Computed values

DFT (LDA) gives tetragonal Zn₂InSn₂ (space group I4/mmm, No. 139) a formation energy of 0.13 eV/atom.
SevenNet-0 (machine-learned potential) gives rhombohedral Zr₆CBi (space group R-3, No. 148) (remark: without LO-TO splitting) an ω_max(Γ) of 494 cm⁻¹.
DFT-r2SCAN gives orthorhombic MgMn₂SSe₂ (space group Imm2, No. 44) (remark: not the ground state) an elastic Debye temperature θD of 245.8 K and a hole effective mass mh* harmonically averaged over directions of 0.450 m₀.
DFT-r2SCAN gives tetragonal Ru₂Al₃ (space group I4/mmm, No. 139) (uniaxial [100] strain of +1.5%, laterally clamped) an average nearest-neighbor distance of 2.553 Å, a shortest Ru nearest-neighbour distance of 2.526 Å and a largest Ru–ligand distance in the first coordination shell of 3.124 Å.
DFT-PBEsol gives wurtz-stannite MgCu₂SiS₄ (biaxial ε∥ = -1%, (001) plane) a calculated Eg of 1.80 eV. Experiment gives unstrained MgCu2SiS4 (Pmn21) a band gap of 3.2 eV (powder, UV/Vis/NIR diffuse reflectance).
DFT-PBEsol predicts that orthorhombic NpPt (space group Cmcm, No. 63) (biaxial ε∥ = +1%, (001) plane) has a magnetic moment per atom of 1.96 Bohr magnetons per atom.
PBEsol+DMFT predicts that rhombohedral MnRu₂Li (space group R-3m, No. 166) (at 3 GPa) has a calculated Eg of 0.00 eV.
DFT-PBEsol predicts that cubic YGe (space group F-43m, No. 216) has an average volume per atom of 33.3 A^3/atom.
DFT-r2SCAN gives tetragonal TaIr₃Al₂ (space group P4/mmm, No. 123) (at 10 GPa) an average volume per atom of 13.7 A^3/atom.
SevenNet-l3i5 (machine-learned potential) predicts that monoclinic Ge₁₀Sn₃SiC₂ (space group Cm, No. 8) (+2.4% [010] uniaxial strain) has an average volume per atom of 22.6 A^3/atom.
DFT-r2SCAN predicts that Hf2TiNi4Ge4 (space group Immm) (+0.8% uniaxial strain along [010]) has a calculated Eg of 0.00 eV.
DFT-r2SCAN predicts that tetragonal FePd₂Ga (space group P4/mmm, No. 123) has a formation energy of -0.32 eV/atom.
PET-OMat-S (machine-learned potential) gives orthorhombic Nb₂TiN₃ (space group Immm, No. 71) (biaxial ε∥ = -3%, (100) plane) an average volume per atom of 10.2 A^3/atom.
DFT-PBEsol gives HfAu5 (space group Cmmm) an average volume per atom of 17.6 A^3/atom.
PET-MAD-S 1.6 (machine-learned potential) predicts that Mo3Al2C (space group P4132) (+0.8% uniaxial strain along [111]) has an average volume per atom of 13.4 A^3/atom.
DFT-r2SCAN predicts that orthorhombic RhCo₂Ni (space group Pmm2, No. 25) has an electronic density of states near the Fermi level (within about 0.2 eV) of 0.636 states/eV per atom, an average vF of 3.836 10⁵ m/s, an electron spin polarization in an energy window around EF of -48.64 % and a maximum site-projected spin moment of 2.004 Bohr magnetons.
EV93 gives monoclinic In₃AlP₃As (space group Pm, No. 6) (lattice parameters set to In₃AlP₃Sb values) a calculated Eg of 0.93 eV.
DFT-r2SCAN predicts that trigonal Mg₃Cd₃Se₄Te₂ (space group P3m1, No. 156) has a C13 of 30.94 GPa, a C33 of 76.35 GPa, a C44 of 13.17 GPa, a Poisson's ratio (Hill) of 0.349, a polycrystalline longitudinal sound velocity of 3.818 km s⁻¹ and a transverse elastic wave velocity in the polycrystal of 1.840 km s⁻¹.
GW (G₀W₀@r2SCAN) predicts that triclinic C₅H₄P₂O₃Se₂ (space group P-1, No. 2) has a calculated direct band gap of 3.741 eV.
PET-OMat-S (machine-learned potential) predicts that rhombohedral TiNb₃Co₇Al (space group R3m, No. 160) has a wavenumber of the lowest-lying optical phonon at the Brillouin zone centre (negative if imaginary) of 20.48 cm⁻¹.
DFT (LDA) predicts that BaFeRhO6 (space group P312) (at 3 GPa) has a magnetic moment per atom of 0.13 Bohr magnetons per atom.
MGGAC predicts that orthorhombic MgScPt₄Ge₂ (space group Amm2, No. 38) has an electronic density of states near the Fermi level (within about 0.2 eV) of 0.314 states/eV per atom.
DFT-PBEsol predicts that cubic Rb₂LiCdF₆ (space group Fm-3m, No. 225) ((001) plane strained biaxially by +1%, remaining dimensions unchanged) has an electronic density of states near the Fermi level (within about 0.2 eV) of 0.752 states/eV per atom, an energy relative to the unstrained structure of 0.385 meV/atom and a mean in-plane stress σ∥ (positive = tensile) of 0.924 GPa.
DFT (LDA) gives tetragonal La₂CdZnBi₂O₂ (space group P-4m2, No. 115) a calculated Eg of 0.23 eV.